Within DFT-PBEsol, tetragonal HfO₆Pb₂Zr in P4/mmm, tetragonal is found to have a wavenumber of the lowest-lying optical phonon at the Brillouin zone centre (negative if imaginary) of -127.6 1/cm, a ⟨ε_∞⟩ of 6.867, a directionally averaged long-wavelength refractive index of 2.620 and an optical birefringence (extraordinary minus ordinary) of -0.001. rhombohedral BiNaSe₂ in R-3m, rhombohedral was studied in HSE06@PBE, where its calculated smallest valence-to-conduction band gap at the same k-point equals 1.829 eV. Within DFT (r2SCAN), orthorhombic AlCuSb₂Zn in Pmmm, orthorhombic is found to have a mean atomic volume of 21.4 Å³ per atom. rutile O₂Sn in P4₂/mnm, tetragonal (ε_biax = +2% in the (001) plane, all other strains zero) was studied in DFT-PBE (remark: without LO-TO splitting), where its top zone-centre optical mode equals 661 1/cm. In experiments on unstrained O2Sn (rutile, P42/mnm), the highest zone-centre phonon is 779.5 cm⁻¹ (powder, 80 K, Raman spectroscopy). Within DFT-PBE, monoclinic CdCo₂O₃ in Cm, monoclinic is found to have a Co-site bond length averaged over the 4 nearest neighbours of 1.993 Å. Within MACE-MPA-0 (machine-learned potential), hexagonal AsPRu₂Zr₂ in P-6, hexagonal is found to have an isotropic shear modulus μ (Hill approximation) of 89.56 GPa, a Hill-averaged Young's modulus of 236.6 GPa, a stiffness matrix element C11 of 342.1 GPa, a stiffness matrix element C12 of 145.0 GPa, a stiffness matrix element C13 of 174.9 GPa and a stiffness matrix element C33 of 306.5 GPa. Within PET-OMAD-S (machine-learned potential), cubic Mg₃Na₂Te₄ in P-43m, cubic (remark: without LO-TO splitting) is found to have a top zone-centre optical mode of 272 1/cm. Within WC, GaAl4P5 in Imm2 (at 1.5 GPa) is found to have a mean atomic volume of 20.2 Å³ per atom. HFeO2 in Pmn21 (+1.6% biaxial strain in the (001) plane) was studied in DFT-PBEsol, where its lattice constant a equals 2.822 Å, its b equals 4.270 Å, its length of lattice vector c equals 4.646 Å, its crystallographic density D_x equals 5.270 g/cm³, its mean nearest-neighbor separation equals 1.358 Å and its strain perpendicular to the (001) plane equals -1.017 %. When unstrained HFeO2 (goethite (α), Pnma) is measured, the density is 4264 kg/m³, or 4.264 g/cm³. Within WC, rocksalt NNb is found to have a D(E) averaged from about 0.2 eV below to about 0.2 eV above E_F of 0.453 states/eV per atom and an average v_F of 8.704 10⁵ m/s. Within DFT (r2SCAN), tetragonal Ge₅Pb in I-4m2, tetragonal is found to have a mean atomic volume of 25.6 Å³ per atom. Within PET-OMat-S (machine-learned potential), rhombohedral CdGeSTe in R3m, rhombohedral is found to have a stiffness matrix element C11 of 63.22 GPa, a stiffness matrix element C12 of 27.87 GPa, a stiffness matrix element C13 of 5.77 GPa, a stiffness matrix element C33 of 25.23 GPa and a stiffness matrix element C44 of -8.87 GPa. Within MACE-MPA-0 (machine-learned potential), orthorhombic Au₄Sb₄SiSn in Amm2, orthorhombic (remark: doubtful: it relaxed to a cell whose proportions differ from the given one's by over 8%; without LO-TO splitting) is found to have a top zone-centre optical mode of 317 1/cm. Within revTPSS, Fe2Ni3 in P-3m1 is found to have a net spin moment of 1.45 μ_B/atom. In the lab, Fe0.4Ni0.6 (alloy, Fm-3m) shows a saturation moment per atom of 1.5 μB (magnetisation). Within hybrid DFT (HSE06), a two-dimensional structure of ordered ZrS₁.₅Se₀.₅ (biaxially strained in plane by -0.8%) is found to have a calculated band gap of 1.75 eV. Within DFT-PBE, defect chalcopyrite CdGa₂Se₄ ((001) in-plane biaxial strain of -0.5%) is found to have an electron band mass of 0.14 mₑ. In experiments on unstrained CdGa2Se4 (I-4), the electron mass is 0.14 m_e (single crystal, 13 K, analysis of measured exciton spectra). Within DFT-PBEsol, Mg2CdZnS4 in Cm is found to have a calculated band gap of 2.08 eV. Within DFT (r2SCAN), rhombohedral Mn₆O₁₂W in R-3, rhombohedral is found to have a highest spin magnetic moment among all atomic sites of 3.850 μB. orthorhombic AlAs₃Ga₂ in Imm2, orthorhombic ((001) in-plane biaxial strain of +0.8%) was studied in PET-OMat-S (machine-learned potential), where its mean atomic volume equals 23.9 Å³ per atom. Within DFT-PBEsol, trigonal O₂SeSr₃ in P-3m1, trigonal is found to have a calculated band gap of 1.49 eV. tetragonal CHfNNb in P4/mmm, tetragonal was studied in DFT (LDA), where its mean atomic volume equals 11.0 Å³ per atom. TaTiSi2 in Cmmm was studied in MACE-MPA-0 (machine-learned potential), where its compression modulus equals 165 GPa. stannite Cu2HgSiTe4 in I-42m (-3.6% biaxial strain in the (001) plane) was studied in DFT (LDA), where its wavenumber of the lowest-lying optical phonon at the Brillouin zone centre (negative if imaginary) equals 30.35 1/cm. Within DFT (LDA), trigonal Mg₂O₃Zn in P-3m1, trigonal ((0001) in-plane biaxial strain of -1.2%) (remark: without LO-TO splitting) is found to have a top zone-centre optical mode of 648 1/cm. Within DFT-PBEsol, orthorhombic ordered In₀.₇₅Ga₀.₂₅ in Cmmm, orthorhombic (under 3 GPa) (remark: doubtful) is found to have an average v_F of 11.04 10⁵ m/s. orthorhombic Co₂PtSi₆ in Immm, orthorhombic was studied in SevenNet-l3i5 (machine-learned potential) (remark: without LO-TO splitting), where its top zone-centre optical mode equals 370 1/cm. Within DFT-PBEsol, Cu3Au-type Pt₃Ti (remark: doubtful) is found to have a D(E) averaged from about 0.2 eV below to about 0.2 eV above E_F of 0.367 states/eV per atom. Within DFT (r2SCAN), hexagonal Cu₅W in P6₃22, hexagonal (+5.4% shear, axes [1-100] and [11-20]) is found to have a D(E) averaged from about 0.4 eV below to about 0.4 eV above E_F of 0.615 states/eV per atom, a strain energy per atom of 6.601 meV per atom and a shearing stress of 3.071 GPa. Within DFT (LDA), O'3-NaNiO₂ in C2/m, monoclinic ((001) in-plane biaxial strain of -2.4%) is found to have a D(E) averaged from about 0.2 eV below to about 0.2 eV above E_F of 0.316 states/eV per atom, an average v_F of 1.421 10⁵ m/s, an electron spin polarization in an energy window around E_F of 78.99 % and a highest spin magnetic moment among all atomic sites of 0.694 μB. Experiment gives unstrained NaNiO2 (monoclinic Jahn-Teller distorted layered structure, C2/m) an ordered moment of 1 μB (powder, for Ni, neutron diffraction). orthorhombic GeS in Pnma was studied in rev-vdW-DF2, where its lattice constant a equals 10.60 Å, its b equals 3.687 Å, its length of lattice vector c equals 4.280 Å, its crystallographic density D_x equals 4.157 g/cm³, its mean nearest-neighbor separation equals 2.458 Å and its min. S–1NN distance equals 2.458 Å. When it is measured, a = 10.44, b = 3.65, c = 4.3 Å (diffraction, on the paper's own axes) and the density is 4.2 g/cm³ (orthorhombic, B16 type). Within MACE-MPA-0+D3(BJ) (machine-learned potential), orthorhombic GeO₄Zr in Pmn2₁, orthorhombic is found to have a mean atomic volume of 11.3 Å³ per atom. As measured, GeO4Zr (I41/a) has a volume of 10.41 Å³/atom (diffraction). rhombohedral STeW in R3m, rhombohedral was studied in PBE+D3(BJ), where its lattice constant a equals 3.324 Å, its length of lattice vector c equals 19.13 Å, its crystallographic density D_x equals 9.345 g/cm³ and its mean nearest-neighbor separation equals 2.523 Å.